When cubic Na6CdBr8 (sodium cadmium bromide) (space group Fm-3m) is calculated with PET-OMAD-S (machine-learned potential), the v_L (polycrystal) is 2.934 km/s, the transverse elastic wave velocity in the polycrystal is 1.695 km/s and the elastic Debye temperature θ_D is 185.1 K. We ran PET-OMat-S (machine-learned potential) on L12 Ru3Nb and found that its v_L (polycrystal) is 6.026 km/s, its transverse elastic wave velocity in the polycrystal is 3.218 km/s and its elastic Debye temperature θ_D is 435.5 K. Measurements on PbTiO3 (P4mm) at ambient pressure find a Debye temperature of 337 K (polycrystal, calorimetric, specific heat). When PbTiO3 (space group Pm-3m) (at 20 GPa) is calculated with CHGNet 0.3.0 (machine-learned potential), the v_L (polycrystal) is 6.469 km/s, the transverse elastic wave velocity in the polycrystal is 3.099 km/s and the elastic Debye temperature θ_D is 460.9 K. When cubic barium bromide (space group Fm-3m) (on the lattice of BaCl2) is calculated with PET-MAD-S 1.6 (machine-learned potential), the v_L (polycrystal) is 3.650 km/s, the transverse elastic wave velocity in the polycrystal is 1.513 km/s and the elastic Debye temperature θ_D is 159.0 K. We ran PET-OMAD-S+D3(BJ) (machine-learned potential) on antifluorite Li2Se (space group Fm-3m) and found that its v_L (polycrystal) is 4.859 km/s, its transverse elastic wave velocity in the polycrystal is 2.982 km/s and its elastic Debye temperature θ_D is 385.6 K. When CuAl3 (space group P4/mmm) is calculated with DFT (PBEsol), the v_L (polycrystal) is 6.399 km/s, the transverse elastic wave velocity in the polycrystal is 3.537 km/s and the elastic Debye temperature θ_D is 479.1 K. When VCoSi (space group F-43m) is calculated with MACE-MPA-0 (machine-learned potential), the v_L (polycrystal) is 7.208 km/s, the transverse elastic wave velocity in the polycrystal is 3.618 km/s and the elastic Debye temperature θ_D is 505.5 K. We ran PET-OMAD-S (machine-learned potential) on L12 SnPt3 and found that its v_L (polycrystal) is 3.967 km/s, its transverse elastic wave velocity in the polycrystal is 1.831 km/s and its elastic Debye temperature θ_D is 243.5 K. We ran PET-OMat-S (machine-learned potential) on cubic Y-Ga compound YGa3 (space group Pm-3m) (on the lattice of YAl3) and found that its v_L (polycrystal) is 4.171 km/s, its transverse elastic wave velocity in the polycrystal is 2.333 km/s and its elastic Debye temperature θ_D is 287.8 K. When Ga7BP8 (space group Pm) is calculated with DFT (PBEsol), the v_L (polycrystal) is 6.408 km/s, the transverse elastic wave velocity in the polycrystal is 3.761 km/s and the elastic Debye temperature θ_D is 466.7 K. When antifluorite sodium sulphide (space group Fm-3m) is calculated with PET-OMat-S+D3(BJ) (machine-learned potential), the v_L (polycrystal) is 5.435 km/s, the transverse elastic wave velocity in the polycrystal is 2.970 km/s and the elastic Debye temperature θ_D is 350.6 K. Experimentally, PbS (Fm-3m) has a longitudinal speed of sound of 3450 m/s (300 K, ultrasonic pulse-echo), a transverse speed of sound of 1900 m/s (300 K, ultrasonic pulse-echo) and a Debye temperature of 227 K (200 K, calorimetric). We ran DFT (PBEsol) on galena (PbS) (space group Fm-3m) and found that its v_L (polycrystal) is 3.672 km/s, its transverse elastic wave velocity in the polycrystal is 2.068 km/s and its elastic Debye temperature θ_D is 232.5 K. We ran SevenNet-l3i5 (machine-learned potential) on cubic In4Bi3Sb (indium bismuth antimonide) (space group P-43m) and found that its v_L (polycrystal) is 2.957 km/s, its transverse elastic wave velocity in the polycrystal is 1.301 km/s and its elastic Debye temperature θ_D is 128.6 K. Experimentally, PbTe (Fm-3m) has a longitudinal speed of sound of 2900 m/s (NaCl type), a transverse speed of sound of 1600 m/s, or 1.6 km/s (NaCl type) and a Debye temperature of 130 K (rock salt, 300 K). We ran DFT (PBEsol) on B1 lead telluride and found that its v_L (polycrystal) is 3.130 km/s, its transverse elastic wave velocity in the polycrystal is 1.817 km/s and its elastic Debye temperature θ_D is 186.7 K. We ran PET-MAD-S 1.6 (machine-learned potential) on cubic Os-Pb compound OsPb (space group P2_13) and found that its v_L (polycrystal) is 3.255 km/s, its transverse elastic wave velocity in the polycrystal is 1.508 km/s and its elastic Debye temperature θ_D is 189.7 K. Experiment gives Si (Fd-3m) a transverse speed of sound of 5.34 km/s and a Debye temperature of 645 K (single crystal, 280 K). Experiment gives Si (cubic, Fd-3m) a longitudinal speed of sound of 9 km/s. When lonsdaleite silicon is calculated with GFN1-xTB (tight binding), the v_L (polycrystal) is 8.208 km/s, the transverse elastic wave velocity in the polycrystal is 4.601 km/s and the elastic Debye temperature θ_D is 543.9 K.